DFT results

With r2SCAN, we obtain for tetragonal Ni₆InSn in P4/mmm, tetragonal a density of states within about 0.4 eV of the Fermi level of 0.722 states/eV per atom, a spin polarisation near the Fermi level of -39.94 % and a largest spin moment on one atom of 0.283 μB. With PBEsol, we obtain for C on the O site (site 3 of 4) in tetragonal La₄Al₃O₁₀ in I4/mmm, tetragonal (doped with 5% carbon) a density of states within about 0.4 eV of the Fermi level of 0.036 states/eV per atom. Calculations on In on the Ga site in tetragonal Sc₂ZnGa in P4/mmm, tetragonal (sublattice concentration 1/8) with r2SCAN yield a density of states within about 0.4 eV of the Fermi level of 0.588 states/eV per atom. Calculations on Cu substituting for Au in AuAg2 in Immm (1 in 9) with PBEsol yield a density of states within about 0.4 eV of the Fermi level of 0.271 states/eV per atom. Calculations on a neutral Pd-on-Hf antisite in HfPd2Au in P4/mmm (32-atom cell) with PBEsol yield a density of states within about 0.4 eV of the Fermi level of 0.334 states/eV per atom. Calculations on a neutral missing C atom (next to 2 Nb) in triclinic Y₂Nb₂C₃ in P1̄, triclinic (35 atoms/cell) with r2SCAN+D3(BJ)-ATM yield a density of states within about 0.4 eV of the Fermi level of 0.504 states/eV per atom. Calculations on a neutral missing vanadium atom (site 2 of 4) in trigonal TiTa₃V₈ in P3m1, trigonal (36 atoms/cell) with HSE06 yield a density of states within about 0.4 eV of the Fermi level of 0.879 states/eV per atom. Calculations on S on the O site (next to 4 Ga) in cubic CuGa₅O₈ in F4̄3m, cubic (sublattice concentration 1/16) with r2SCAN+D4 yield a density of states within about 0.4 eV of the Fermi level of 0.231 states/eV per atom, a net spin moment of the cell of 0.054 μB and a largest spin moment on one atom of 0.051 μB. Calculations on cubic MgIn₅O₈ in F4̄3m, cubic with vdW-DF3-opt1 yield a density of states within about 0.4 eV of the Fermi level of 0.080 states/eV per atom. With r2SCAN, we obtain for a neutral Pt vacancy in Sc2PtSn in P21/m (32-atom cell) a density of states within about 0.4 eV of the Fermi level of 0.475 states/eV per atom. With LDA, we obtain for a neutral missing Ca atom (5-fold site) in tetragonal Ca₅Ge₃ in I4/mcm, tetragonal (32 atoms/cell) (remark: doubtful: the average over energy may be far from the value at the Fermi level itself, and can even change the other way) a density of states within about 0.4 eV of the Fermi level of 0.549 states/eV per atom. With optPBE-vdW, we obtain for Ta on the Sc site in trigonal ScNi₂P₂ in P3̄m1, trigonal (sublattice concentration 1/6) a density of states within about 0.4 eV of the Fermi level of 0.693 states/eV per atom. With vdW-DF-cx, we obtain for tetragonal RuCuZn₂ in P4/mmm, tetragonal a density of states within about 0.4 eV of the Fermi level of 0.401 states/eV per atom. As measured, V5S8 (C2/m) has an ordered moment of 1.5 μB (for V, neutron diffraction). With PBEsol, we obtain for monoclinic V₅S₈ in C2/m, monoclinic a density of states within about 0.4 eV of the Fermi level of 0.662 states/eV per atom, a spin polarisation near the Fermi level of 18.52 % and a largest spin moment on one atom of 1.364 μB. Calculations on trigonal Sr₃TaAl₂O₉ in P3̄m1, trigonal with r2SCAN yield a density of states within about 0.4 eV of the Fermi level of 0.344 states/eV per atom. With PBEsol, we obtain for Cu on the Si site (next to 2 Ge and 8 W) in monoclinic W₁₀GeSi₅ in C2, monoclinic (sublattice concentration 1/10) a density of states within about 0.4 eV of the Fermi level of 0.523 states/eV per atom. Calculations on Pt on the Rh site (next to 6 Rh and 6 Ru) in trigonal Ru₇Rh₂Ni in P3m1, trigonal (doped with 16.7% platinum) with HSE06 yield a density of states within about 0.4 eV of the Fermi level of 0.728 states/eV per atom. Calculations on Ta on the Hf site in tetragonal HfTiCu in P4/mmm, tetragonal (sublattice concentration 1/8) with PBEsol yield a density of states within about 0.4 eV of the Fermi level of 0.776 states/eV per atom. With r2SCAN, we obtain for rhombohedral AgCu in R3̄m, rhombohedral a density of states within about 0.4 eV of the Fermi level of 0.271 states/eV per atom. Calculations on A15 Cr₃Rh with PBEsol yield a density of states within about 0.4 eV of the Fermi level of 1.427 states/eV per atom. Calculations on a neutral missing Sn atom in tetragonal AgGa₆Sn in P4/mmm, tetragonal (32 atoms/cell) with PBEsol+D3(BJ) yield a density of states within about 0.4 eV of the Fermi level of 0.398 states/eV per atom. With r2SCAN+SOC, we obtain for orthorhombic Ca₅Cu₂In in Fmmm, orthorhombic a density of states within about 0.4 eV of the Fermi level of 0.618 states/eV per atom. With r2SCAN, we obtain for SrPd2Sb in Pnma a density of states within about 0.4 eV of the Fermi level of 0.304 states/eV per atom. With SOGGA, we obtain for orthorhombic Nb₆AlGaC₂ in Amm2, orthorhombic a density of states within about 0.4 eV of the Fermi level of 0.456 states/eV per atom. With SOGGA, we obtain for tetragonal La₃Cu₄Al₄ in I4̄2m, tetragonal a density of states within about 0.4 eV of the Fermi level of 0.587 states/eV per atom. With PBEsol, we obtain for Ti5MnIr6 in Immm a density of states within about 0.4 eV of the Fermi level of 0.602 states/eV per atom, a spin polarisation near the Fermi level of -5.77 % and a largest spin moment on one atom of 2.114 μB. Calculations on Nb substituting for Zr in ZrIr5P in P4/mmm (1 in 4) with HSE06 yield a density of states within about 0.4 eV of the Fermi level of 0.340 states/eV per atom. Calculations on I on the Se site in orthorhombic Ba₂AuSe in Cmcm, orthorhombic (sublattice concentration 1/8) with PBEsol yield a density of states within about 0.4 eV of the Fermi level of 0.608 states/eV per atom. With OFR2, we obtain for Cs2NbBr2I4 in I4/mmm a density of states within about 0.4 eV of the Fermi level of 0.804 states/eV per atom. With r2SCAN, we obtain for tetragonal YCoRhB₂C in I4̄m2, tetragonal (remark: doubtful: the average over energy may be far from the value at the Fermi level itself, and can even change the other way) a density of states within about 0.4 eV of the Fermi level of 0.635 states/eV per atom. Calculations on Mo substituting for Hf (site 1 of 3) in Hf3Ti3VN7 in R3m (16.7% Mo) with r2SCAN yield a density of states within about 0.4 eV of the Fermi level of 0.451 states/eV per atom. Calculations on a neutral missing Mo atom in cubic MoMn₂Al in Fm3̄m, cubic (32 atoms/cell) with PBEsol yield a density of states within about 0.4 eV of the Fermi level of 0.804 states/eV per atom, a spin polarisation near the Fermi level of -44.34 %, a net spin moment of the cell of 14.16 μB and a largest spin moment on one atom of 1.717 μB.